Calculations on Mn₃AlC in Pm3̄m, cubic (10 GPa) with GGA-PBE yield a volume of 10.5 Å³ per atom.
With LDA, we obtain for ordered HfS₀.₅Se₁.₅ in P3̄m1, trigonal (P3̄m1-type order, 12% pairs of dissimilar atoms) (remark: doubtful: it includes the strain energy of another functional's geometry) an energy relative to the P3m1 order of -0.257 meV/atom.
With rev-vdW-DF2, we obtain for PbZnSSe in P63mc (on the lattice of PbCdSSe) (remark: doubtful) an electron effective mass of 0.16 electron masses.
Calculations on hcp gold with LDA yield a longitudinal speed of sound in a polycrystal of 3.744 km/s, a transverse speed of sound in a polycrystal of 1.564 km/s and an elastic Debye temperature of 206.3 K. Experimentally, Au (phase not stated) has a longitudinal speed of sound of 3.24 km/s (plate (bulk) velocity), a transverse speed of sound of 1.2 km/s (293 K, isotropic solid) and a Debye temperature of 165 K (low temperature limit).
Calculations on Ti₄FeIr₂Ni in R3̄m, rhombohedral with MACE-MPA-0 (machine-learned potential) yield an elastic constant C44 of 40.42 GPa.
With GGA-PBEsol, we obtain for YAlO₃ (yttrium orthoaluminate) in R3̄c, rhombohedral (shear strain of +3.38% between the [0001] and [11̄00] directions) a mean distance to the nearest neighbour of 1.950 Å, a shortest distance from Y to its first shell of neighbours of 2.226 Å and a longest distance from Y to its first shell of neighbours of 2.242 Å.
Calculations on KGd₂CuS₄ in Cmcm, orthorhombic with PBE+U yield a largest spin moment on one atom of 6.860 μB.
Calculations on fcc nickel with r²SCAN yield a density of states within about 0.2 eV of the Fermi level of 1.274 states/eV per atom, a mean Fermi velocity of 3.447 10⁵ m/s, a spin polarisation near the Fermi level of -77.51 %, a shear modulus (Hill average) of 105.9 GPa, a Young's modulus (Hill average) of 273.4 GPa and an elastic constant C11 of 308.1 GPa. Measurements on it find a shear modulus of 76 GPa (electroformed), a Young's modulus of 207 GPa and a C11 of 254 GPa (single crystal, mean of published measurements).
Calculations on Ga₃PAs₂ in Cc, monoclinic with r²SCAN yield an energy relative to the Cm order of -2.574 meV/atom.
Calculations on NbTiS4 in P-6m2 with rev-vdW-DF2 yield a calculated band gap of 0.00 eV.
With GGA-PBEsol, we obtain for Ga₅Al₂SbAs₆ in R3m, rhombohedral a formation energy of -0.28 eV per atom.
With PET-OMat-S (machine-learned potential), we obtain for ordered SnGe₀.₅Si₁.₅N₄ in C2, monoclinic (biaxially strained by +0.8% in the (001) plane) an energy relative to the unstrained cell of 1.786 meV/atom and a mean in-plane stress, positive in tension of 3.016 GPa.
Calculations on ordered Sn₀.₅Si₀.₅AlO₃ in R3, rhombohedral with GGA-PBEsol yield a density of 4.990 g/cm³, a mean distance to the nearest neighbour of 1.880 Å, a lattice constant a of 5.011 Å, a lattice constant c of 13.62 Å and a mean distance from the Si site to its 6 nearest neighbours of 1.826 Å.
Calculations on Sn3Bi2 in Pn-3m with GGA-PBEsol yield a formation energy of 0.23 eV per atom.
With r²SCAN+rVV10, we obtain for ordered In₀.₅Al₀.₅Sb₀.₂₅As₀.₇₅ in R3m, rhombohedral (remark: doubtful: the gap is so narrow that the bands may be crossed or inverted) a calculated band gap of 0.11 eV.
With HSE06@PBE, we obtain for a two-dimensional (2D) nanosheet of SnSb₂Te₄ an ionization energy of 5.01 eV.
With GGA-PBE, we obtain for Sr2InSbN4 in C2/m (-1.5% biaxial strain in the (001) plane) a volume of 14.6 Å³ per atom.
Calculations on Sn₃In₂O₆ in I4/mmm, tetragonal with GGA-PBEsol yield a formation energy of -1.08 eV per atom.
With LDA, we obtain for AlGa₂N₃ in P3m1, trigonal a volume of 10.9 Å³ per atom.
With PET-OMAD-S (machine-learned potential), we obtain for CsHgIBr₂ in P4/mmm, tetragonal (remark: without LO-TO splitting) a highest zone-center phonon of 142 cm⁻¹.
Calculations on rock-salt zinc selenide with r²SCAN+rVV10 yield a calculated band gap of 0.00 eV. Experiment gives ZnSe (F-43m) a band gap of 2.58 eV (298 K).
Calculations on W₂Al₂BC in Amm2, orthorhombic with PET-MAD-S 1.6 (machine-learned potential) yield a formation energy of 0.15 eV per atom.
Calculations on PdPtTe₂ in Pmmm, orthorhombic (uniaxially strained by +3% along [001], zero transverse strain) with GGA-PBE yield a density of states within about 0.2 eV of the Fermi level of 0.245 states/eV per atom, a mean Fermi velocity of 4.433 10⁵ m/s, an energy relative to the unstrained cell of 11.27 meV/atom and a uniaxial stress, positive in tension of 4.017 GPa.
With PBE+D3(BJ), we obtain for NbW₂MoS₈ in P3m1, trigonal (biaxially strained by +0.8% in the (0001) plane) (remark: doubtful) a density of states within about 0.4 eV of the Fermi level of 0.188 states/eV per atom.
With GGA-PBEsol, we obtain for novgorodovaite (CaCH₂O₃Cl) (biaxially strained by +2% in the (001) plane) (remark: doubtful) an electron effective mass of 2.75 electron masses.
With PBE+D3(BJ), we obtain for Zn₂BiBr in R3m, rhombohedral a lowest optical phonon at the zone centre (negative if imaginary) of 10.82 cm⁻¹.
With GGA-PBEsol, we obtain for a two-dimensional (2D) nanosheet of TaSnS₃Se (+1% in-plane biaxial strain) a calculated band gap of 0.00 eV.
Calculations on ordered Ga₀.₂Al₀.₈As₀.₈Sb₀.₂ in R3m, rhombohedral with CHGNet 0.3.0 (machine-learned potential) yield a volume of 24.7 Å³ per atom.
With GGA-PBE, we obtain for Ti2AlN in P63/mmc a formation energy of -1.22 eV per atom.
With GGA-PBE, we obtain for LaCuOSe (lanthanum copper oxyselenide) in P4/nmm, tetragonal (biaxially strained by +1% in the (110) plane) an energy relative to the unstrained cell of 1.077 meV/atom.
Calculations on InGaAl2O6 in R3 with GGA-PBEsol yield a lattice constant a of 5.035 Å, a lattice constant c of 13.42 Å, a density of 5.654 g/cm³ and a mean distance to the nearest neighbour of 1.922 Å.
With MACE-MPA-0 (machine-learned potential), we obtain for GaBP₂ in R3m, rhombohedral a volume of 15.8 Å³ per atom.